Calculated properties

SrThI₆ in R-3 by SG4 (remark: without LO-TO splitting) → ω_max(Γ) 140 cm⁻¹
GaAl2N3 in Imm2, at 20 GPa by r2SCAN+D3(BJ) (remark: without LO-TO splitting) → ω_max(Γ) 826 cm⁻¹
NbZrTa₂Ge₂ in I4mm by DFT-r2SCAN (remark: without LO-TO splitting) → ω_max(Γ) 257 cm⁻¹
MgTiCuPt in F-43m by MACE-MPA-0 (machine-learned potential) (remark: without LO-TO splitting) → ω_max(Γ) 289 cm⁻¹
K2NaRhI4Br2 in C2/m by MACE-MPA-0+D3(BJ) (machine-learned potential) (remark: without LO-TO splitting) → ω_max(Γ) 219 cm⁻¹
SrB₂ZrS₃O₃ in P1 by DFT-r2SCAN (remark: without LO-TO splitting) → ω_max(Γ) 1237 cm⁻¹
pyrite-type SnO₂ by DFT-r2SCAN (remark: without LO-TO splitting) → ω_max(Γ) 656 cm⁻¹; vs lab value: SnO2 (rutile, P42/mnm): highest zone-centre phonon = 782 cm⁻¹ (single crystal, B2g, Raman active)
LaPtAlSi₂ in I4mm by DFT-PBEsol (remark: without LO-TO splitting) → ω_max(Γ) 377 cm⁻¹
PdGaAl in F-43m by SevenNet-0 (machine-learned potential) (remark: without LO-TO splitting) → ω_max(Γ) 227 cm⁻¹
tetrarooseveltite (BiAsO₄) by PET-OMAD-S (machine-learned potential) (remark: without LO-TO splitting) → ω_max(Γ) 759 cm⁻¹
Hg₄SSe₂Te in P-4m2 by PET-OMat-S (machine-learned potential) (remark: without LO-TO splitting) → ω_max(Γ) 201 cm⁻¹
AsNS₂F₆ in C2/m by HSE06+D3(BJ) (remark: without LO-TO splitting) → ω_max(Γ) 1574 cm⁻¹
RbCdP in P-6m2 by DFT (LDA) (remark: without LO-TO splitting) → ω_max(Γ) 301 cm⁻¹
InGa₂BSb₄ in Pm, (001)-plane biaxial strain: +2% by MACE-MPA-0 (machine-learned potential) (remark: without LO-TO splitting) → ω_max(Γ) 411 cm⁻¹
TiV₂O₄ in Imma by DFT-r2SCAN (remark: without LO-TO splitting) → ω_max(Γ) 658 cm⁻¹
Cd₂HgZnTe₄ in P-4m2 by DFT-PBEsol (remark: without LO-TO splitting) → ω_max(Γ) 173 cm⁻¹
Mo2Ru2CoIrSi6 in Fmm2, +1.2% shear strain between [010] and [001] by DFT-r2SCAN (remark: without LO-TO splitting) → ω_max(Γ) 382 cm⁻¹
BaB₂HfO₆ in R-3, [11-20] axis strained uniaxially by -1% by MACE-MPA-0+D3(BJ) (machine-learned potential) (remark: without LO-TO splitting) → ω_max(Γ) 1211 cm⁻¹
LaZnGa₂ in P4/mmm by SevenNet-0 (machine-learned potential) (remark: without LO-TO splitting) → ω_max(Γ) 130 cm⁻¹
AlGaTa₂O₈ in Cm by PET-MAD-S 1.6 (machine-learned potential) (remark: without LO-TO splitting) → ω_max(Γ) 936 cm⁻¹
TaCo2Ga in Fm-3m, -3.6% biaxial strain in the (001) plane by DFT-HSE06 (remark: without LO-TO splitting) → ω_max(Γ) 264 cm⁻¹
rutile GeO₂ by DFT-r2SCAN (remark: without LO-TO splitting) → ω_max(Γ) 855 cm⁻¹; vs lab value: highest zone-centre phonon = 870 cm⁻¹ (rutile, single crystal, nonpolarized backscattering Raman)
WP2 in Cmc21, -2% biaxial strain in the (100) plane by DFT-PBEsol (remark: without LO-TO splitting) → ω_max(Γ) 568 cm⁻¹; vs lab value: unstrained WP2 (Cmc21): highest zone-centre phonon = 550 cm⁻¹ (single crystal, Raman scattering)
KMgZnBO₃Br₂ in R3 by SevenNet-l3i5 (machine-learned potential) (remark: without LO-TO splitting) → ω_max(Γ) 1208 cm⁻¹